According to DD-RSH-CAM, AsOF (P-1, triclinic) (pressurized to 8 GPa) has a calculated band gap of 6.14 eV.
At the HSE06 level, ordered Mo0.25W0.75 (Immm, orthorhombic) (keeping the TaW3 lattice) shows a calculated band gap of 0.00 eV.
At the HSE06 level, InGaAlAs3 (Cc) (on the lattice of InGaAlP3) shows a calculated band gap of 1.91 eV.
Experimentally, TaSe2 (2H, P63/mmc) has a band gap of 0 eV (a metal, no gap). At the HSEsol+SOC level, TaSe2 (tantalum diselenide) (R-3m, rhombohedral) shows a calculated band gap of 0.00 eV.
At the evGW0@PBEsol level, Bi2Si2O7 (C2/m, monoclinic) (pressurized to 12 GPa) shows a calculated band gap of 4.54 eV.
According to HISS+SOC, NiGeSb (R-3m) (on the lattice of NiSnSb) has a calculated band gap of 0.00 eV.
At the rSCAN level, HIrS2 (P3m1, trigonal) shows a calculated band gap of 1.78 eV.
At the HSE06 level, Au2Y3Si (P4/mmm, tetragonal) (keeping the Y3Au2Ga lattice) shows a calculated band gap of 0.00 eV.
According to ωB97X, HfAu2Cs2Se3S (P1, triclinic) has a calculated band gap of 6.18 eV.
At the PBEsol+DMFT level, CrVNb4C2N4 (Cm, monoclinic) (+1.5% equibiaxial strain in (100)) shows a calculated band gap of 0.00 eV.
According to OFR2, CuS (copper monosulfide) (P6_3mc, hexagonal) (+2.4% equibiaxial strain in (0001)) has a calculated band gap of 0.00 eV.
According to M06-2X, SnIn2S (I-42d, tetragonal) (-1.5% equibiaxial strain in (001)) has a calculated band gap of 2.53 eV.
According to HSE06, ordered Mg0.2Cd0.6Hg0.2Se0.2Te0.8 (Cm, monoclinic) has a calculated band gap of 1.29 eV.
At the HSE06 level, CuAuBa2 (P4/mmm, tetragonal) shows a calculated band gap of 0.00 eV.
According to HSE06, Au3Si (I4/mcm, tetragonal) has a calculated band gap of 0.00 eV.
At the r2SCAN+SOC level, SnZrScC (P-6m2, hexagonal) shows a calculated band gap of 0.00 eV.
Experiment gives unstrained LiO (P63/mmc) an optical gap of 3.0 eV (powder, 295 K, UV/Vis diffuse reflectance). According to EV93, LiO (lithium peroxide) (P-6m2, hexagonal) (shear strain of +3% between the [0001] and [11-20] directions) has a calculated band gap of 2.35 eV.
At the TM level, YAu2Ge2 (I4/mmm) shows a calculated band gap of 0.00 eV.
At the rVV10 level, W3TiS5Te3 (P3m1, trigonal) shows a calculated band gap of 0.00 eV.
At the HSEsol level, Cu2NiLa (R3m, rhombohedral) shows a calculated band gap of 0.00 eV.
At the r²SCAN level, Al2AsSb (I-42d) (+2.4% biaxial strain in the (001) plane, other dimensions held) shows a calculated band gap of 1.48 eV.
At the r²SCAN level, PbZr2HfO8 (I-42m, tetragonal) (pressurized to 7.5 GPa) shows a calculated band gap of 2.75 eV.
According to v2-sregTM, Pb2CsF5 (I4/mmm, tetragonal) (under uniaxial strain of -0.8% in the [100] direction) has a calculated band gap of 3.74 eV.
At the HSEsol level, SbTe5 (P2/m, monoclinic) (+3% equibiaxial strain in (001)) shows a calculated band gap of 0.00 eV.